| formula | symmetry | case | method | volume [Å³ per atom] | measured |
|---|---|---|---|---|---|
| trigonal Ti$_{2}$N | No. 162 | - | DFT (r2SCAN) | 12.2 | Ti2N (I41/amd): volume = 12.58 Å³/atom (diffraction) |
| Hf4Ni4Si7 | I4/mmm | - | DFT (r2SCAN) | 13.9 | - |
| monoclinic Pb$_{16}$HfTi$_{7}$O$_{32}$ | No. 8 | - | r²SCANh | 18.0 | - |
| hexagonal OsSb | No. 194 | - | DFT (r2SCAN) | 19.8 | - |
| rhombohedral ScGeTe$_{3}$ | No. 148 | - | r²SCAN+rVV10 | 31.1 | - |
| hexagonal Ti$_{24}$Al$_{8}$C$_{16}$O | No. 187 | treated as non-magnetic | DFT (r2SCAN) | 12.4 | - |
| trigonal LuAl$_{3}$SiC$_{4}$ | No. 156 | - | hybrid DFT (HSE06) | 11.7 | - |
| cubic Fe$_{2}$VGa | No. 225 | - | DFT (LDA) | 10.9 | - |
| monoclinic Nd$_{2}$Rh$_{4}$In$_{3}$ | No. 12 | - | DFT (r2SCAN) | 20.3 | - |
| orthorhombic Sr$_{5}$Nb$_{5}$O$_{17}$ | No. 58 | - | DFT (r2SCAN) | 13.7 | volume = 13.62 Å³/atom (295 K, diffraction) |
| tetragonal ordered Co$_{3}$Ge$_{0.5}$Si$_{0.5}$ | No. 123 | - | DFT (r2SCAN) | 11.0 | - |
| hcp Dy | P63/mmc | - | DFT (r2SCAN) | 32.4 | volume = 31.52 Å³/atom (diffraction) |
| cubic Er$_{4}$CuS$_{3}$ | No. 221 | - | DFT (r2SCAN) | 20.8 | - |
| triclinic NbWO$_{5}$ | No. 2 | treated as non-magnetic | DFT (r2SCAN) | 12.3 | - |
| monoclinic Ca$_{2}$W$_{2}$N$_{5}$ | No. 12 | - | DFT (r2SCAN) | 14.5 | - |
| cubic NiCu$_{3}$ | No. 221 | - | DFT (r2SCAN) | 11.1 | - |
| Tl2BaO2 | R-3m | - | r²SCAN+rVV10 | 22.2 | - |
| Nb2MoRu | Fm-3m | - | DFT (r2SCAN) | 16.2 | - |
| monoclinic Mg$_{17}$GaAl$_{11}$ | No. 8 | - | DFT (r2SCAN) | 19.7 | - |
| triclinic Ca$_{3}$Fe$_{4}$V$_{6}$O$_{24}$ | No. 2 | - | DFT (r2SCAN) | 13.3 | - |
| triclinic LiSr$_{15}$Cu$_{8}$Ir$_{8}$O$_{48}$ | No. 1 | - | r²SCAN+U | 12.2 | - |
| tetragonal Cu$_{2}$AlBSe$_{4}$ | No. 82 | - | r²SCAN+rVV10 | 19.0 | - |
| orthorhombic FeCo$_{2}$Ge$_{2}$ | No. 51 | - | DFT (r2SCAN) | 12.6 | - |
| hexagonal LaPd$_{6}$Sb$_{4}$ | No. 187 | - | DFT (r2SCAN) | 19.8 | - |